Simulation summary

## L12 titanium trialuminide
optB88-vdW results
remark: without LO-TO splitting
highest Γ-point phonon frequency: 336 cm^-1

## Cs$_3$F$_2$Br (No. 164), -1.5% biaxial strain in the (10-10) plane
HSE06+BSE results
binding energy E$_{bind}$ of the lowest momentum-direct exciton: 0.810 eV
lowest bright exciton energy: 4.665 eV
index of refraction n at a wavelength of 589 nm accounting for electron-hole attraction: 1.709

## Fr3AtI2Br3Cl3 (Cm)
DFT-r2SCAN results
static dielectric constant ε$_0$: 7.7

## BeMgCd$_2$TeSe$_3$ (No. 8)
DFT-PBEsol results
direction-averaged hole mass m$_h$ (harmonic mean): 0.315 mₑ
modulus of rigidity (Hill average): 19.39 GPa
E$_{Hill}$: 51.79 GPa
ω$_{max}$(Γ) of the simulation cell: 438.4 cm^-1
mixing energy relative to BeMgCd$_2$Te$_4$ and BeMgCd$_2$Se$_4$ in the P$\bar{4}$2m structure: 13.56 meV/atom
polycrystalline Poisson's ratio ν (Hill average): 0.335

## Ti2PdCoZn2In2 (P-4m2)
DFT-r2SCAN results
remark: without LO-TO splitting
highest Γ-point phonon frequency: 269 cm^-1

## K4Ga3BC4 (Imm2)
DFT-PBEsol results
average volume per atom: 16.1 Å3/atom

## CaInGaTe$_2$S$_2$ (No. 1)
DFT-PBEsol results
incompressibility: 22 GPa

## TaFe$_4$Pd intermetallic (No. 216)
DFT-PBEsol results
electronic density of states near the Fermi level (within about 0.2 eV): 1.028 states/eV per atom
near-E$_F$ spin polarization: -24.81 %
modulus of rigidity (Hill average): 119.8 GPa
E$_{Hill}$: 306.1 GPa
C$_{11}$: 361.3 GPa
C$_{12}$: 164.3 GPa

## LiZrBi intermetallic (No. 129)
DFT-HSE06 results
C$_{33}$: 71.63 GPa
C$_{44}$: 5.61 GPa
polycrystalline Poisson's ratio ν (Hill average): 0.349
longitudinal wave speed c$_L$ in a polycrystal: 2.819 km s⁻¹
S-wave velocity of the polycrystalline material: 1.357 km s⁻¹
Debye temperature from elastic constants: 155.9 K

## MoIn2SbO8 (Cmmm)
DFT (LDA) results
remark: not the ground state; doubtful: it includes the strain energy of another functional's geometry
formation energy: -1.96 eV/atom

## Mg$_2$ZnSSe$_2$ (No. 36)
MACE-MPA-0 (machine-learned potential) results
average volume per atom: 24.7 Å3/atom

## Ag2B2TeS2Se (C2)
DFT-PBEsol results
orientationally averaged electronic relative permittivity ε$_r$,∞: 10.21
mean long-wavelength refractive index: 3.195

## Li$_2$CdZnAs$_2$ (lithium cadmium zinc arsenide) (No. 160), on the lattice of Li2CdZnP2
DFT-r2SCAN results
calculated VBM–CBM gap: 1.09 eV

## ordered In$_{0.75}$Al$_{0.25}$As (No. 156), +0.75% biaxial strain in the (0001) plane
DFT-HSE06 results
average volume per atom: 27.3 Å3/atom

## hafnium silicate (HfSiO$_4$) (No. 141), +2% biaxial strain in the (110) plane
SevenNet-l3i5 (machine-learned potential) results
remark: without LO-TO splitting
highest Γ-point phonon frequency: 938 cm^-1
experiment: unstrained HfSiO4 (I41/amd): highest zone-centre phonon = 1018 cm⁻¹ (Raman spectroscopy)

## CsTlBr2 (R-3m)
DFT-r2SCAN results
calculated VBM–CBM gap: 3.63 eV

## HfZr4Au (P4/mmm)
DFT-PBEsol results
incompressibility: 112 GPa

## Rb$_2$AuCuSe$_2$ (rubidium gold copper selenide) (No. 12), +2% uniaxial strain along [100]
DFT-r2SCAN results
static dielectric constant ε$_0$: 7.4

## YSc2InN4 (I4/mmm)
DFT-PBEsol results
remark: without LO-TO splitting
highest Γ-point phonon frequency: 542 cm^-1

## ordered CdSe$_{0.5}$Te$_{0.5}$ (No. 129)
MS-PBEl results
electronic density of states near the Fermi level (within about 0.2 eV): 0.268 states/eV per atom

## Al2Si2S5O (Cm)
DFT-r2SCAN results
formation energy: -1.18 eV/atom

## Sc2SbBi (P63/mmc), at 1 GPa
DFT-HSE06 results
calculated VBM–CBM gap: 0.00 eV

## KGeP (P63mc)
DFT-HSE06 results
calculated VBM–CBM gap: 1.38 eV

## Cu$_6$Zn$_2$N (copper zinc nitride) (No. 225)
r2SCAN-L results
average volume per atom: 11.9 Å3/atom